First-principles data

Formula & Space group & System & expt. & Method & Remark & Result \\
\hline
ZrCuAuSn & P6₃mc, No. 186 & - & - & r2SCAN & - & density 10.48 g/cm³; energy above competing phases 64 meV/atom; cohesive energy 4.44 eV/atom; states at Fermi level 0.17 per eV per atom \\
LiMgPO₄ & Cmcm, No. 63 & - & - & r2SCAN & - & magnetic moment 0.00 μB per atom \\
GaAlSiO5 & P-1 & - & - & PBEsol & - & calculated band gap 4.38 eV \\
Sr2AsI & R-3m & - & - & HSE06 & - & calculated least direct gap 2.27 eV \\
Ca₃Mg₄Ge₄ & Immm, No. 71 & - & - & r2SCAN & - & magnetic moment 0.00 μB per atom \\
ordered Cs₀.₅Na₁.₅O & C2/m, No. 12 & - & - & r2SCAN & - & magnetic moment 0.00 μB per atom \\
cubic CsSrCl₃ & - & - & - & r2SCAN & - & magnetic moment 0.00 μB per atom \\
CsCl-type LaAg & Pm-3m, No. 221 & (210) face & - & PBE & perhaps lowered by a distortion & surface energy 0.88 J/m² \\
Tb₅Al₄C₆H₂ & R-3m, No. 166 & pH: 7 & - & a Pourbaix diagram (r2SCAN, with tabulated energies of ions and oxides) & - & driving force to decompose in water at pH 7 and 1.23 V 6.05 eV per atom; share of its atoms other than O and H that dissolve or leave as gas at pH 7 and 1.23 V 7 %; volume of the solids with oxygen that it turns into at pH 7 and 1.23 V, over its own 2.3 \\
La₃CuO₅ & R3m, No. 160 & - & - & r2SCAN & - & density 5.95 g/cm³; cohesive energy 6.44 eV/atom \\
ZrGeSb & P4/nmm & - & - & r2SCAN+rVV10 & - & density 7.53 g/cm³; energy above competing phases -15 meV/atom; cohesive energy 4.94 eV/atom; states at Fermi level 0.31 per eV per atom \\
K₂CuSb & Cmcm, No. 63 & - & - & HSE06 & - & calculated band gap 1.76 eV \\
Al-doped 4H-SiC (10^20 cm⁻³) grown at 1525 °C with an anion share of 1 & - & - & - & our DFT code (r2SCAN) & - & log10 of the holes per cm³ 19.40; acceptor level 0.160 eV; supersaturation 0.0264 eV \\
Be-doped GaAs (10^19 cm⁻³) grown at 600 °C with an anion share of 0.5 & - & - & - & our DFT code (r2SCAN) & an upper limit & log10 of the compensating charge per cm³ 12 \\
Na10Ba2O7 & P-3m1 & - & - & r2SCAN & - & formation energy -1.65 eV per atom \\
MgZn₂(CO₃)₃ & C2/c, No. 15 & - & - & r2SCAN+rVV10 & - & volume 9.2 Å³ per atom \\
ilmenite ZnSnO₃ & - & - & band gap 3.7 eV (powder, optical absorption) & G0W0 from r2SCAN & - & calculated band gap by G0W0 3.80 eV \\
CaCo2Al4Si3 & P-3m1 & (01-11) surface, no spin & - & r2SCAN & - & surface energy 1.28 J/m² \\
AcBO₃ & P2₁/m, No. 11 & - & - & r2SCAN+rVV10 & - & volume 13.8 Å³ per atom \\
ordered PtCd₀.₅Zn₀.₅ & P4/mmm, No. 123 & - & - & PBE & - & density 14.72 g/cm³; energy above competing phases -8 meV/atom; cohesive energy 3.68 eV/atom; states at Fermi level 0.24 per eV per atom \\
K₃LuI₆ & R-3, No. 148 & - & - & r2SCAN+rVV10 & - & volume 45.1 Å³ per atom \\
ThNi₂Ge₂ & I4/mmm, No. 139 & - & - & r2SCAN & - & magnetic moment 0.00 μB per atom \\
MgSeO₃ & R-3, No. 148 & - & - & rev-vdW-DF2 & - & volume 13.2 Å³ per atom \\
crystal of SnSe grown under hydrogen at 10^0 bar, anion share 1 and a temperature of 700 °C, with sodium doping of 10^17.5 per cm³ & - & - & - & VASP (PBEsol with hybrid band edges) & in holes, at the solubility limit & log10 of the doping limit per cm³ 20.44 \\